First-principles data

crystal & symmetry & case & method & volume [Å³ per atom] & expt. \\
\hline
Ca$_{7}$Fe$_{2}$O$_{10}$ & #166 & - & r2SCAN+U & 13.3 & - \\
LiMnWF$_{6}$ & #113 & - & r2SCAN+U & 12.6 & - \\
ScAuGe & #216 & - & r2SCAN & 20.2 & ScAuGe (P63mc): volume = 18.34 Å³/atom (diffraction) \\
CeMg4N4 & I4/m & - & PBE & 13.0 & - \\
LiCa$_{2}$Ga & #51 & - & r2SCAN & 29.2 & - \\
Ra$_{4}$Ba$_{2}$Au$_{3}$As$_{3}$ & #164 & - & r2SCAN+rVV10 & 32.7 & - \\
Gd6SiS7 & R3 & - & r2SCAN & 21.6 & - \\
GeBr$_{2}$ & #31 & - & r2SCAN+rVV10 & 30.3 & GeBr2 (P21/c): volume = 30.49 Å³/atom (diffraction) \\
Ba$_{3}$GaO$_{3}$(BO$_{3}$) & #147 & no spin & r2SCAN+U & 18.2 & - \\
AgGaSeS & #9 & - & PBE & 23.8 & - \\
Sr$_{2}$Mn$_{2}$O$_{5}$ & #55 & - & PBE & 12.7 & volume = 12.58 Å³/atom (diffraction) \\
Gd4CBi2 & I4/mmm & - & r2SCAN & 27.5 & - \\
YPd$_{2}$O$_{4}$ & #88 & - & PBE & 12.1 & - \\
CsNb$_{4}$Br$_{11}$ & #51 & - & r2SCAN+rVV10 & 27.1 & volume = 27.29 Å³/atom (diffraction) \\
Li$_{2}$AgO$_{2}$ & #12 & - & r2SCAN & 10.4 & - \\
Pb$_{2}$LuNbO$_{6}$ & #146 & - & r2SCAN+rVV10 & 14.1 & - \\
NbMo3Ga3 & P-6m2 & - & r2SCAN+rVV10 & 15.1 & - \\
MoSbCl$_{8}$ & #3 & - & r2SCAN+U+rVV10 & 25.6 & - \\
K$_{2}$SrSn$_{4}$ & #140 & - & r2SCAN & 38.0 & - \\
POCl$_{2}$F & #14 & - & r2SCAN+D4 & 21.2 & - \\
PdTe$_{2}$ & #164 & - & r2SCAN & 25.1 & volume = 23.90 Å³/atom (113 K, diffraction) \\
GdThO$_{2}$N & #164 & - & r2SCAN+rVV10 & 15.1 & - \\
NiCo$_{2}$ReO$_{6}$ & #146 & - & r2SCAN+U & 10.4 & - \\
Bi$_{2}$ScGaO$_{6}$ & #146 & - & vdW-DF3-opt2 & 12.9 & - \\